Computed values

| crystal | space group | system | theory | remark | result | experiment |
|---|---|---|---|---|---|---|
| Cu₂Hf | P6/mmm, No. 191 | - | r2SCAN meta-GGA | - | density 11.44 g/cm³; energy above competing phases 42 meV/atom; cohesive energy 4.86 eV/atom; states at Fermi level 0.41 per eV per atom | - |
| HgN₄₀Si₂₉ | Pm, No. 6 | - | r2SCAN meta-GGA | - | density 3.52 g/cm³; energy above competing phases 105 meV/atom; cohesive energy 5.81 eV/atom | - |
| KBaPS4 | Pnma | - | HSE06 hybrid DFT | - | calculated least direct gap 3.31 eV | - |
| monoclinic AlNbO₄ | - | - | r²SCAN+rVV10 | - | magnetic moment 0.00 μB/atom | - |
| CaO₄W | P2/c, No. 13 | - | HSE06 hybrid DFT | - | calculated least direct gap 5.13 eV; calculated band gap with spin-orbit coupling 4.95 eV | - |
| INTh | P4/nmm, No. 129 | - | HSE06 hybrid DFT | - | calculated least direct gap 3.76 eV | - |
| Li₂₄Nb₇O₂₈Ru | P1, No. 1 | - | HSEsol | - | density 4.01 g/cm³; energy above competing phases 111 meV/atom | - |
| ZrCu2Al5 | I4/mmm | - | r2SCAN meta-GGA | - | formation energy -0.37 eV/atom | - |
| AlBi₇O₄₄Ti₁₆ | P1, No. 1 | - | r²SCANh | - | magnetic moment 0.00 μB/atom | - |
| TiSeBr | P21/m | - | r²SCAN+rVV10 | - | largest atomic moment 0.72 μB; magnetisation 0.00 T; size of the spin polarisation at Fermi level 0.00 %; lead of parallel spins over the best other order -25 meV per magnetic atom | - |
| B₈La₉Na₃O₂₇ | P6̄2m, No. 189 | - | r2SCAN meta-GGA | - | volume 12.7 Å³/atom | volume = 12.73 Å³/atom (diffraction) |
| HoRhSn | P6̄2m, No. 189 | - | r2SCAN meta-GGA | - | volume 20.6 Å³/atom | volume = 20.66 Å³/atom (diffraction) |
| Pd₄Zn | R3̄m, No. 166 | - | r²SCAN+rVV10 | the magnetic order is undecided | magnetic moment 0.00 μB/atom | - |
| C₂Y₃ | Fddd, No. 70 | - | DFT (PBEsol) | - | formation energy -0.30 eV/atom | - |
| Al₇CoF₄₈Sc₈ | R3̄, No. 148 | - | r2SCAN meta-GGA | the magnetic order is undecided | magnetic moment 0.06 μB/atom | - |
| PbSnTe2 | P4/mmm | - | HSEsol | - | magnetic moment 0.00 μB/atom | - |
| BeCaO₂ | I4̄2d, No. 122 | - | r2SCAN meta-GGA | - | volume 10.1 Å³/atom | - |
| AlSbTeZn | Pmm2, No. 25 | - | the study of doping limits (r²SCAN, against HSE06's band edges) | - | n-type doping limit below the conduction-band bottom 0.304 eV | - |
| GeSe₃Si | P2₁/c, No. 14 | - | optB86b-vdW | - | magnetic moment 0.00 μB/atom | - |
| Ti3MoGa2 | Cmmm | - | r2SCAN meta-GGA | - | shear modulus 73 GPa; Young's modulus 188 GPa | - |
| Au₂Mg₃Pd₃ | Pbam, No. 55 | - | r2SCAN meta-GGA | - | density 10.17 g/cm³; energy above competing phases 3 meV/atom; cohesive energy 3.66 eV/atom; states at Fermi level 0.27 per eV per atom | - |
| Ag₂C₂O₆Zn | R3̄, No. 148 | neutral O vacancy (V_O), O-rich | HSE06 hybrid DFT | - | formation energy 3.64 eV | - |
| GaMg₇O₁₆V₈ | P1̄, No. 2 | - | HSE06 hybrid DFT | - | density 4.81 g/cm³; energy above competing phases 116 meV/atom | - |
| B₆Co₂₁Ti₂ | Fm3̄m, No. 225 | - | r2SCAN meta-GGA | - | density 8.22 g/cm³; energy above competing phases 50 meV/atom; cohesive energy 5.25 eV/atom; states at Fermi level 0.79 per eV per atom | - |
| HfNTi | Cmmm, No. 65 | - | r2SCAN meta-GGA | - | magnetic moment 0.00 μB/atom | - |
| HgMg₂Te₄Zn | I4̄2m, No. 121 | - | HSE06 hybrid DFT | - | calculated band gap 1.85 eV | - |
| In₂OSc₆ | Fm3̄m, No. 225 | (100)-oriented surface | r2SCAN meta-GGA | - | adsorption energy of whole NH3 in r2SCAN -0.91 eV | - |
| HfO₆Si₂ | C2/c, No. 15 | - | r2SCAN meta-GGA | - | formation energy -3.26 eV/atom | - |
| AgInO₈Se₂ | C2/m, No. 12 | - | r²SCANh | - | formation energy -0.89 eV/atom | - |
| HgMgSSe | R3m, No. 160 | Sb substitutional on Se (Sb_Se) | r²SCAN+rVV10, against HSE06's band edges | - | defect's donor level, below the conduction-band bottom 1.03 eV; defect's acceptor level, above the valence-band top 0.75 eV; defect's deepest level, from the nearer band edge 0.49 eV | - |
| Zr5RuSb2 | I4/mcm | (100) surface | r2SCAN meta-GGA | - | adsorption energy of H by r2SCAN -1.09 eV | - |
| Ag₂AlInO₄ | P2/m, No. 10 | - | r2SCAN meta-GGA | - | bulk modulus 147 GPa | - |